[PBEsol+U] orthorhombic NaBF4: cell volume per atom = 11.7 Å3/atom; vs experiment: volume = 12.11 Å³/atom (diffraction)
[WC] NaCl-type CdTe: cell volume per atom = 26.6 Å3/atom; vs experiment: CdTe (F-43m): volume = 34.01 Å³/atom (diffraction)
[r²SCAN] Hf1 N5 Ti3 V1 in Cm, No. 8, +1% (100) biaxial strain: cell volume per atom = 10.0 Å3/atom
[GGA-PBEsol] Hf1 N4 Nb2 Ti1 in P2/m, No. 10, +1% [010] uniaxial strain: cell volume per atom = 10.5 Å3/atom
[r²SCAN] Al2 Mg1 in Fd-3m, No. 227: average DOS within approximately ±0.2 eV of the Fermi level = 0.331 states/eV per atom
[GGA-PBE] cubic antiperovskite Ca3NAs: density = 3.200 g/cm3, mean nearest-neighbour distance = 2.583 angstrom, cell parameter a = 4.770 angstrom, average distance from the As site to its 12 nearest neighbors = 3.373 angstrom
[GW (G₀W₀@LDA)] 2H-ZnS, -2.4% (0001) biaxial strain: calculated minimum direct band gap = 3.450 eV; vs experiment: unstrained ZnS (2H, P63mc): band gap = 3.91 eV (2 K, gap at Gamma)
[PET-MAD-S 1.6 (machine-learned potential)] Al1 As1 In1 P1 in P3m1, No. 156, +4.5% strain along [11-20], no Poisson relaxation (remark: without LO-TO splitting): highest Γ-point phonon frequency = 361 1/cm
[r²SCAN] Nb1 S2 Se2 Sn1 in P2/m, No. 10: calculated energy band gap = 0.00 eV
[RPBE] Mo2 S1 Se3, two-dimensional (2D) nanosheet, uniaxially strained by +4% along a shortest lattice vector (remark: doubtful): electron affinity = 4.00 eV
[PBE+U] LiMnTaO4 in P4322: ΔHf = -2.83 eV/atom
[r²SCAN] Cr1 N3 Sr2 in P-1, No. 2, 12 GPa: cell parameter a = 5.445 angstrom, b lattice parameter = 5.780 angstrom, cell length c = 6.475 angstrom, density = 5.259 g/cm3, mean nearest-neighbour distance = 2.002 angstrom, distance from nitrogen to the closest atom in its first coordination shell = 1.698 angstrom; vs experiment: Cr1 N3 Sr2 (P-1): a = 5.718, b = 5.954, c = 6.659 Å (single crystal, 173 K, single-crystal X-ray diffraction, on the paper's own axes)
[GW (G₀W₀@PBE)] ScGe2SbS5 in P3m1: calculated energy band gap = 1.01 eV
[r²SCAN] Cd1 O7 Ta2 Zn1 in Imma, No. 74: calculated minimum direct band gap = 2.723 eV
[GGA-PBE] Cu1 Nb1 in R-3m, No. 166: cell volume per atom = 15.5 Å3/atom
[GW (G₀W₀@PBE)] Mg1 O3 Zn2 in P-3m1, No. 164: calculated minimum direct band gap = 3.406 eV; vs experiment: Mg1 O3 Zn2 (alloy, P63mc): band gap = 3.99 eV (film, optical transmission)